First-principles data

As measured, unstrained ZrOS (P213) has a volume of 15.40 Å³/atom (diffraction). GGA-PBE predicts that cubic zirconium oxysulfide (uniaxial strain ∥ [111]: +1.5%) has an average volume per atom of 15.9 Å3/atom.